Formula	Symmetry	Case	observed	Theory	Remark	Result
(001) Ag4Ca7Si4 surface	#71	-	-	DFT (r2SCAN)	-	surface energy σ 0.53 J m⁻²
GdI2 (gadolinium diiodide)	#13	-	-	r2SCAN+rVV10	-	cell volume per atom 36.7 Å³/atom
SeTeW	#12	-	-	optB86b-vdW	-	cell volume per atom 23.4 Å³/atom
(010) Mg2O12Ta3Ti surface	#35	-	-	DFT (r2SCAN)	-	work function Φ 8.02 eV
pyrochlore samarium dititanate	-	-	-	DFT (r2SCAN)	-	cell volume per atom 12.2 Å³/atom
BPa3Pb	#221	-	-	r2SCAN+rVV10	-	D_calc 13.00 g/cm^3; E_hull (compound itself excluded from the hull) 196 meV per atom; cohesion energy 6.07 eV per atom; DOS at E_F 1.14 per eV per atom
WS2 containing 10^20.7 Nb atoms/cm³, grown at 1100 °C and anion richness 0.5 (0 = anion-poor, 1 = anion-rich)	-	-	-	VASP (PBEsol)	-	log₁₀ of the hole density in cm⁻³ 20.70; dopant supersaturation -0.0499 eV
Cu2O2Pb	#15	-	-	r2SCAN+rVV10	-	E_form -0.81 eV per atom
Pd11Tl5	#123	-	-	DFT (r2SCAN)	-	E_form -0.19 eV per atom
ZrCu2	I4/mmm	-	-	DFT (r2SCAN)	-	D_calc 7.93 g/cm^3; cohesion energy 4.61 eV per atom; DOS at E_F 0.37 per eV per atom
Re2TiV	#225	-	-	r2SCAN+rVV10	-	D_calc 13.76 g/cm^3; E_hull (compound itself excluded from the hull) 10 meV per atom; cohesion energy 6.91 eV per atom; DOS at E_F 0.49 per eV per atom
CuFe3Pd2Sb3	#6	-	-	DFT (r2SCAN)	-	cell volume per atom 16.7 Å³/atom
half-Heusler RhSbTi	-	-	-	r2SCAN+rVV10	-	E_form -0.94 eV per atom
CdF8Nd8S9	#139	-	-	DFT (r2SCAN)	4f levels left out	calculated smallest direct gap 1.44 eV
dolomite calcium magnesium carbonate	#148	-	density 2.86 g/cm³	r2SCAN+rVV10	-	D_calc 2.91 g/cm^3; E_hull (compound itself excluded from the hull) -2 meV per atom; cohesion energy 6.03 eV per atom
(011) F2TeTh surface	#59	-	-	HSE06, with the vacuum from r2SCAN+rVV10	-	ionisation potential at the HSE06 level 5.20 eV; electron affinity χ calculated with HSE06 3.08 eV
F3OSb	#36	-	-	HSE06+D3	-	calculated smallest direct gap 4.58 eV; D_calc 4.86 g/cm^3; E_hull (compound itself excluded from the hull) 6 meV per atom
VO(AsO4) (vanadyl arsenate)	#85	-	-	DD-r2SCANH with spin-orbit coupling	-	calculated band gap 4.48 eV
Tl knock-out event in GaAs at +2% lattice strain	-	-	-	DFT (PBEsol)	-	relaxation volume of the defect pair 0.576 Å^3
Cs3Cu5O4	#12	-	Cs3Cu5O4 (P21/c): volume 23.04 Å³/atom (diffraction)	r2SCAN+rVV10	-	cell volume per atom 22.8 Å³/atom
P6S2Si7	#10	-	-	DFT (r2SCAN)	-	D_calc 2.06 g/cm^3; E_hull (compound itself excluded from the hull) 13 meV per atom; cohesion energy 4.21 eV per atom
NaTe2Y	#166	H_i defect	-	r2SCAN+rVV10, against HSE06's band edges	-	donor energy level below the bottom of the conduction band 1.12 eV; acceptor level of interstitial hydrogen above the valence-band maximum 0.73 eV; deepest defect level measured from the nearest band edge 0.73 eV
BaO3Po	#148	-	-	DFT (r2SCAN)	-	cell volume per atom 19.6 Å³/atom
Cu3KS2	#12	-	-	DFT (r2SCAN)	-	calculated smallest direct gap 1.01 eV